Computed values

LiZnSbO4 in I-4 by HSE06 → calculated E_g (direct) 3.856 eV
rubidium gold bromide (Rb₂AuBr) in Fm3̄m, in the Cs₂AuBr lattice by HSEsol → calculated E_g (direct) 3.567 eV
MgIn2HfO6 in R3, -4.5% uniaxial strain along [11-20] by GGA-PBEsol → calculated E_g (direct) 2.541 eV
Au2S in Pn-3m by WC (remark: doubtful: the result may owe much to the strain of another method's geometry) → calculated E_g (direct) 1.812 eV
trizirconium tetranitride (Zr₃N₄) in R3̄m by BEEF-vdW → calculated E_g (direct) 1.205 eV [observed: Zr3N4 (cubic (c-Zr3N4), I-43d): band gap = 1.6 eV]
GaAl₂B₂P₅ in R3m by sX-LDA → calculated E_g (direct) 1.285 eV
Zr₃SSe₅ in P3m1, pressurized to 2 GPa by TASK → calculated E_g (direct) 1.473 eV
pyrite-type tin(IV) oxide in Pa3̄, sheared by +1.5% between the [110] and [001] axes by HSE06 → calculated E_g (direct) 2.742 eV, energy relative to the unstrained structure 0.971 meV/atom, shearing stress 1.890 GPa [observed: unstrained SnO2 (rutile, P42/mnm): band gap = 3.5 eV]
ZnCdHg2Te4 in P-42m by HSE06 → calculated E_g (direct) 0.810 eV
Ga₃AlPAs₃ in Amm2, biaxially strained by -0.75% in the (001) plane by r²SCAN → calculated E_g (direct) 1.422 eV
beryllium zinc selenide (Be₂Zn₃Se₅) in R3m by TASK → calculated E_g (direct) 3.426 eV
Zn₃CdAl₂P₂N₈ in P1 by HISS → calculated E_g (direct) 4.604 eV, hole effective mass m_h* harmonically averaged over directions 1.161 m0
Ga₂Al₂BN₅ in Imm2 by TASK → calculated E_g (direct) 4.319 eV
AlScIn2N4 in Cmmm by evGW@r²SCAN → calculated E_g (direct) 2.140 eV
beta-SrGeP₂O₈, ε_[010] = +1%, uniaxial by RS-DDH → calculated E_g (direct) 8.346 eV
scheelite-type scandium orthovanadate, ε_biax = +1.5% in the (001) plane, all other strains zero by DD-r²SCANH → calculated E_g (direct) 4.359 eV [observed: unstrained ScVO4 (I41/amd): optical gap = 3.49 eV (77 K, lowest band of the luminescence excitation spectrum)]
Sr₂GeN₂F₂ in P3̄m1 by HSE06 → calculated E_g (direct) 2.935 eV
Al₆As₅Sb in P3m1, biaxially strained by +1.5% in the (0001) plane by HSE06 → calculated E_g (direct) 1.468 eV
MgCdSSe in P3m1, pressurized to 1.5 GPa by TASK → calculated E_g (direct) 3.425 eV
NaNbS3 in Amm2 by r²SCAN → calculated E_g (direct) 1.251 eV
SrMg₂P₂O₈ in R3̄, in the BaMg₂P₂O₈ lattice by r²SCAN → calculated E_g (direct) 5.989 eV
zinc hafnium oxide (Zn₂HfO₄) in C2/m, biaxially strained by +0.5% in the (010) plane by r²SCAN → calculated E_g (direct) 3.298 eV
LiBiOSe in P4/nmm, biaxially strained by -1.5% in the (001) plane by HSE06 → calculated E_g (direct) 2.300 eV
CaSF in C2/m, in the BaSF lattice by HSE06 → calculated E_g (direct) 2.715 eV
barium lead nitride (BaPb₂N₂) in P3̄m1 by GGA-PBEsol → calculated E_g (direct) 0.277 eV
CdZnGeSe4 in I-4, -1.2% uniaxial strain along [100] by HSE06 → calculated E_g (direct) 1.831 eV
LaTaO4 in I41/a by HSE06 → calculated E_g (direct) 6.559 eV
LaFClI in R3m, biaxially strained by -0.75% in the (0001) plane by rSCAN → calculated E_g (direct) 3.304 eV
ordered AlAs₀.₈Sb₀.₂ in I4̄m2, ε_[001] = +1%, uniaxial by PBEsol+D3(BJ) → calculated E_g (direct) 1.177 eV
ZnSnP2 in P-4m2, at 2 GPa by DD-RSH-CAM → calculated E_g (direct) 1.372 eV [observed: ZnSnP2 (I-42d) at ambient pressure: band gap = 1.66 eV]
LaCoPoO₆ in P312, ε_biax = +4.5% in the (0001) plane, all other strains zero by HISS → calculated E_g (direct) 3.455 eV
Fr₄BiAsN₄ in Fmm2 by HSE06 → calculated E_g (direct) 0.702 eV